Calculated properties

## tetragonal YOCl (space group P4/nmm), +1.5% biaxial strain in the (001) plane
PBEsol results
(001) out-of-plane strain: -1.899 %

## Cs4SeS4 (space group P-43m)
AM05 results
remark: doubtful
reciprocal of the direction-averaged inverse hole effective mass: 6.855 m_e

## monoclinic FeNi (space group No. 12), +1.5% biaxial strain in the (100) plane
PBEsol results
density of electronic states g(E) within roughly 0.2 eV on either side of the Fermi level: 0.869 states/eV per atom
Fermi-surface average of v_F: 3.027 10⁵ m/s
electron spin polarization in an energy window around E_F: -62.12 %
largest local spin magnetic moment μ_spin: 2.683 μ_B
lab value: unstrained FeNi (alloy, Fm-3m): ordered moment 2.6 μB (for Fe, neutron diffuse scattering)

## orthorhombic AgAuSn₈ (space group No. 21)
PBEsol results
volumetric mass density: 8.355 g/cm^3
mean nearest-neighbour (NN) spacing: 2.861 Å
⟨d_NN⟩ (Ag site, 8-fold coordination): 2.881 Å

## monoclinic MgO₄Sn₃ (space group No. 6)
PET-OMat-S (machine-learned potential) results
average volume per atom: 20 A^3/atom

## rhombohedral C₂GaV (space group No. 160)
PBE results
B_0: 162 GPa

## SrPbTi2O6 (space group Pmm2), +0.8% biaxial strain in the (100) plane
PBEsol results
lattice parameter along the a axis: 3.872 Å
cell parameter along the b axis: 7.859 Å
lattice parameter c: 4.027 Å
volumetric mass density: 6.592 g/cm^3
mean nearest-neighbour (NN) spacing: 2.025 Å
shortest bond length from Pb to its first coordination sphere: 2.503 Å

## SrFe2ZrO6 (space group Imm2), -0.5% biaxial strain in the (001) plane
PBEsol results
density of electronic states g(E) within roughly 0.2 eV on either side of the Fermi level: 0.528 states/eV per atom
electron spin polarization in an energy window around E_F: -76.42 %
largest local spin magnetic moment μ_spin: 2.595 μ_B
strain energy: 0.515 meV per atom
mean in-plane normal stress in the tension-positive convention: -1.254 GPa